Simulation summary

At the MACE-MPA-0 (machine-learned potential) level, a two-dimensional crystal of SbScSe2Te shows a lowest zone-center optical phonon frequency (negative if imaginary) of 54.15 1/cm.
At the vdW-DF-cx level, a two-dimensional crystal of ordered WS1.5Se0.5 (uniaxial ε = +2% along the shortest lattice translation) (remark: doubtful) shows an ionization potential (IP) of 5.5 eV.
According to MACE-MPA-0 (machine-learned potential), Sn2P (space group I41/amd) has a lowest zone-center optical phonon frequency (negative if imaginary) of 57.18 1/cm.
According to DFT-HSE06, ordered Mg0.5Zn0.5GeO3 (space group R3) has a calculated Eg^dir of 5.011 eV.
According to DFT-PBEsol, fluorite-type cobalt disilicide (biaxially strained by -0.8% in the (001) plane) has a density of states N(E) averaged over approximately EF ± 0.2 eV of 0.338 states/eV per atom, an average electron speed at the Fermi level of 7.536 10⁵ m/s, a strain energy Es of 1.139 meV atom⁻¹ and an average in-plane stress (tensile positive) of -1.832 GPa.
According to DFT-PBEsol, PdNi3 (space group Cmmm) has a density of states N(E) averaged over approximately EF ± 0.2 eV of 1.712 states/eV per atom, a spin polarization near the Fermi level of -80.51 % and a largest on-site spin moment of 0.798 μB.
According to DFT-PBE, LiPbN (space group P42/mmc) (at 4.5 GPa) (remark: without LO-TO splitting) has an ω_max(Γ) of 811 1/cm.
At the DFT (LDA) level, ordered Zr0.5Ti0.5O2 (space group P-4m2) (remark: doubtful) shows a harmonic mean of the directional hole effective masses of 1.090 mₑ.
At the WC level, In3PAs2 (space group Imm2) (remark: doubtful: it includes the strain energy of another functional's geometry) shows an energy relative to the C2 ordering with 50% unlike pairs of 0.056 meV atom⁻¹.
At the DFT-r2SCAN level, CNNb2 (space group P3m1) (uniaxially strained by -3% along [1-100]) shows a density of states N(E) averaged over approximately EF ± 0.2 eV of 0.604 states/eV per atom.
According to DFT-PBE, manganese aluminium boride MAB phase (space group Cmmm) ((100)-layered antiferromagnetic order) has a total magnetic moment per atom of 0.0 μB per atom.
At the revPBE level, CdCu2O4Sn (space group C2/m) (biaxially strained by -3.6% in the (100) plane) shows a calculated Eg^dir of 0.486 eV.
When Ag (Fm-3m) is measured, a = 4.08 Å (photographic X-ray diffraction) and the density is 10.5 g/cm³ (pure). According to DFT-PBEsol, fcc metallic silver has a length of lattice vector a of 4.055 angstrom, a density ρ of 10.74 g/cc and a mean NN distance of 2.867 angstrom.
According to PET-OMat-S (machine-learned potential), W2Mo2Ru3Rh (space group Pm) (-1.2% uniaxial strain along [100]) has a strain energy Es of 1.503 meV atom⁻¹ and a uniaxial stress (+ tensile, − compressive) of -2.731 GPa.
At the DFT-PBE level, C2HfSi (space group P3m1) (biaxially strained by -1.5% in the (11-20) plane) shows an εzz (z normal to the (11-20) plane) of 1.144 %.
As measured, TiO2 (anatase, I41/amd) has a band gap of 3.2 eV. At the DFT-HSE06 level, titanium(IV) oxide (space group P4_2/nmc) shows a calculated VBM–CBM gap of 4.0 eV.